* L11 CuPt (R-3m): PBEsol resistivity times mean free path, ρλ (along c) 15.09 10⁻¹⁶ Ω m²
* Al<sub>2</sub>NP (P3m1), under 10 GPa pressure: PBE0 calculated band gap 1.18 eV
* barium ruthenium tin oxide (Ba2RuSnO6) (P4/mmm, no. 123): MACE-MPA-0 (machine-learned potential) elastic constant C44 78.01 GPa, Poisson's ratio (Hill average) 0.278, longitudinal speed of sound in a polycrystal 5.884 km/s, transverse speed of sound in a polycrystal 3.265 km/s, elastic Debye temperature 448.0 K
* AuSbS<sub>2</sub> (R-3m): PBEsol energy of formation -0.05 eV/atom
* cubic perovskite strontium hafnate, under 8 GPa pressure: PBE mean electron mass 0.47 m_e
* ordered W<sub>0.25</sub>Mo<sub>0.75</sub>S<sub>2</sub> (Imm2), biaxially strained by +3% in the (010) plane: PBE+D3(BJ) volume 18.2 Å³/atom
* ordered KTa<sub>0.5</sub>Nb<sub>0.5</sub>O<sub>3</sub> (Amm2): LDA (remark: doubtful: it includes the strain energy of another functional's geometry) energy of formation -2.98 eV/atom
* Ga<sub>3</sub>Al<sub>3</sub>NAs<sub>5</sub> (Pmm2), biaxially strained by -1.6% in the (001) plane: PBE calculated smallest direct gap 0.447 eV
* Ta<sub>3</sub>Mn<sub>5</sub>B<sub>2</sub> (P4/mbm): PBE energy of formation -0.37 eV/atom
* ordered MnPS<sub>1.5</sub>Se<sub>1.5</sub> (Cm), biaxially strained by -0.5% in the (001) plane: rev-vdW-DF2 largest spin moment on one atom 4.134 μB, energy relative to the unstrained cell 0.455 meV/atom, mean in-plane stress, positive in tension -0.601 GPa; vs experiment: unstrained MnPS1.5Se1.5 (alloy, layered rhombohedral, MnPSe3 type, R-3): ordered moment = 4.37 μB (for Mn, 15 K, neutron magnetic PDF)
* 4H-zinc sulfide, initial space group P63mc: PBEsol density 4.204 g/cm³, mean distance to the nearest neighbour 2.320 Å, lattice constant a 3.787 Å, lattice constant c 12.40 Å, shortest distance from Zn to another atom 2.319 Å; vs experiment: a = 3.82, c = 12.48 Å (4H); ZnS (hexagonal, P63mc): density = 4.09 g/cm³
* ordered Cd<sub>0.5</sub>Zn<sub>0.5</sub>Te (P-4m2), -0.8% axial strain in the [001] direction: PBE lowest optical phonon at the zone centre (negative if imaginary) 45.13 cm⁻¹
* ordered Hf<sub>0.5</sub>Zr<sub>0.5</sub>O<sub>2</sub> (Pc): GLLB-SC (remark: doubtful) hole mass (harmonic mean over directions) 3.917 m_e
* Al<sub>2</sub>PBi (R3m): PET-OMat-S (machine-learned potential) volume 26.6 Å³/atom
* InBNSb (R3m), keeping the InBNAs lattice: PBEsol mean distance to the nearest neighbour 1.824 Å, mean distance from the Sb site to its 3 nearest neighbours 2.184 Å
* aluminum antimonide (Cm), P1 starting geometry: r2SCAN (remark: doubtful: it includes the strain energy of another functional's geometry) energy of formation 0.13 eV/atom; vs experiment: AlSb (sphalerite, F-43m): formation enthalpy = -12.44 kcal/mol (298 K, extrapolated from 800 K with constant ΔCp, solid-electrolyte emf)